LDA+SOC predicts that VRh2Ni in P4/mmm, #123 (on the lattice of TiRh2Ni) has a DOS within ~0.2 eV of EF of 1.050 states/eV per atom and a highest spin moment of any atom of 0.000 μ_B. HSE06 hybrid DFT predicts that NaGaSnO4 in I-4 has a computed energy gap of 4.05 eV. r2SCAN meta-GGA gives elemental silver (Ag) (-0.8% uniaxial strain along [111]) a ρλ perpendicular to the c-axis of 8.567 10⁻¹⁶ Ω m², a c-axis resistivity scaling figure of merit (ρ0λ) of 8.447 10⁻¹⁶ Ω m², an E_strained − E_unstrained of 0.308 meV/atom and a uniaxial stress (+ tensile, − compressive) of -0.904 GPa. r2SCAN meta-GGA predicts that NiCu2Sn4 in C2/m, #12 has a shortest Ni nearest-neighbour distance of 2.541 angstrom and a first-shell Ni bond distance (max.) of 2.820 angstrom. HSE06 hybrid DFT predicts that cesium nitrite (CsNO2) in Cm, #8 has a volume per atom of 25.3 Å3/atom. HSE06 hybrid DFT gives MgCa2F6 in P-31m, #162 (+3% uniaxial strain along [0001], other dimensions held) a computed lowest direct bandgap of 8.982 eV. GFN1-xTB (tight binding) gives Ga2AlP3 in P3m1, #156 (remark: without LO-TO splitting) a highest-frequency Γ mode without LO–TO splitting of 398 cm⁻¹. HSE06+D3(BJ) predicts that Hf2TiSe6 in R-3, #148 (+3% biaxial strain in the (0001) plane) has a volume per atom of 23.7 Å3/atom. DD-RSH-CAM+SOC predicts that Rb2CdF2Cl2 in I4/mmm, #139 (at 3 GPa) has a computed lowest direct bandgap of 8.134 eV. GGA-PBEsol gives half-Heusler ScPdBi in F-43m, #216 (remark: doubtful: two programs disagree under PBEsol) a computed lowest direct bandgap of 0.346 eV. PET-OMat-S (machine-learned potential) gives Y2ZnPt3 in R-3m, #166 an elastic constant C44 of 33.24 GPa, a polycrystalline Poisson's ratio ν (Hill average) of 0.316, a vL (polycrystal) of 4.127 km s⁻¹, a transverse acoustic velocity vT in polycrystalline form of 2.140 km s⁻¹ and a θD from the mean sound velocity of 268.5 K. r²SCAN+SOC predicts that NbAuLi in Cmme, #67 (on the lattice of NbAuAg) has a DOS within ~0.2 eV of EF of 0.455 states/eV per atom. r2SCAN meta-GGA gives V3Ag2 in I4/mmm, #139 a formation energy per atom of 0.16 eV atom⁻¹. PET-MAD-S 1.6 (machine-learned potential) predicts that HfTiCN in P-6m2 has an elastic constant C44 of 111.8 GPa, a polycrystalline Poisson's ratio ν (Hill average) of 0.240, a vL (polycrystal) of 6.702 km s⁻¹, a transverse acoustic velocity vT in polycrystalline form of 3.920 km s⁻¹ and a θD from the mean sound velocity of 582.9 K. In experiments on HfTiCN (alloy, Fm-3m), the Poisson's ratio is 0.21 (sound velocity). AM05 predicts that palladium (Pd) (+1.2% uniaxial strain along [110]) has a volume per atom of 14.5 Å3/atom. Measurements on unstrained Pd (Fm-3m) find a volume of 14.71 Å³/atom (diffraction). HISS predicts that Hf4N in Cmmm, #65 has a computed energy gap of 0.00 eV. GGA-PBEsol gives MoCu2Au2 in P-3m1, #164 (remark: without LO-TO splitting) a highest-frequency Γ mode without LO–TO splitting of 244 cm⁻¹. r2SCAN meta-GGA predicts that CsInBiH in P3m1, #156 has an a-axis length of 4.806 angstrom, a lattice parameter c of 6.741 angstrom, a theoretical density of 5.638 g/cm^3 and an average nearest-neighbor distance of 2.390 angstrom. MACE-MPA-0+D3(BJ) (machine-learned potential) gives MgTe in F-43m (+2.4% biaxial strain in the (001) plane) an E_strained − E_unstrained of 3.413 meV/atom and an average in-plane stress (tensile positive) of 0.665 GPa. HSE06 hybrid DFT predicts that La6Te4SO in C2/m, #12 (at 2 GPa) has a computed energy gap of 0.00 eV. HSE06 hybrid DFT predicts that MgTi2Au3 in P4/mmm, #123 (remark: without LO-TO splitting) has a highest-frequency Γ mode without LO–TO splitting of 235 cm⁻¹. PET-OMAD-S (machine-learned potential) predicts that CaCd2C3N6 in C2/m, #12 has a G_VRH of 19.80 GPa, a Hill Young's modulus EH of 55.11 GPa, a frequency of the highest optical mode at Γ in the computed cell of 2040 cm⁻¹, a mixing enthalpy with respect to R-3m CdCN2 and R-3m CaCN2 of -0.256 meV/atom, a polycrystalline Poisson's ratio ν (Hill average) of 0.391 and a vL (polycrystal) of 5.282 km s⁻¹. MACE-MPA-0 (machine-learned potential) gives zinc-blende CdTe in F-43m (+0.8% uniaxial strain along [110]) (remark: without LO-TO splitting) a highest-frequency Γ mode without LO–TO splitting of 124 cm⁻¹. In the lab, unstrained CdTe (F-43m) shows a highest zone-centre phonon of 141 cm⁻¹ (Raman scattering). GGA-PBEsol gives ZrAgGa in I4mm, #107 a DOS within ~0.2 eV of EF of 0.415 states/eV per atom, a mean Fermi speed of 5.071 10⁵ m/s, a G_VRH of 50.59 GPa, a Hill Young's modulus EH of 132.7 GPa, an elastic constant C11 of 165.0 GPa and an elastic constant C12 of 91.96 GPa. MACE-MPA-0 (machine-learned potential) predicts that La2NiN2 in I4/mmm, #139 (remark: without LO-TO splitting) has a highest-frequency Γ mode without LO–TO splitting of 447 cm⁻¹. GGA-PBEsol predicts that Ag3AuAl4 in P4/mmm, #123 (remark: without LO-TO splitting) has a highest-frequency Γ mode without LO–TO splitting of 316 cm⁻¹. PET-OMAD-S (machine-learned potential) predicts that BaSrCu2P2 in P-3m1 has a volume per atom of 21.3 Å3/atom. r2SCAN meta-GGA predicts that Au5Tl in Cmmm, #65 has a theoretical density of 17.54 g/cm^3, an average nearest-neighbor distance of 2.914 angstrom, an a-axis length of 4.199 angstrom, a b-axis lattice constant of 12.98 angstrom, a lattice parameter c of 4.131 angstrom and an average distance from the Au site to its 12 nearest neighbors of 2.979 angstrom. r2SCAN meta-GGA predicts that Ca2NI in P63/mmc, #194 (at 0.5 GPa) has a volume per atom of 22.5 Å3/atom. HSE06 hybrid DFT predicts that TiPtGe in P-6m2 has a DOS within ~0.4 eV of EF of 0.298 states/eV per atom. r²SCAN+SOC predicts that RuRh in Pmmn, #59 has a DOS within ~0.2 eV of EF of 1.010 states/eV per atom and a mean Fermi speed of 4.977 10⁵ m/s. r2SCAN meta-GGA gives Ba4CaSe5 in R-3m a volume per atom of 34.5 Å3/atom.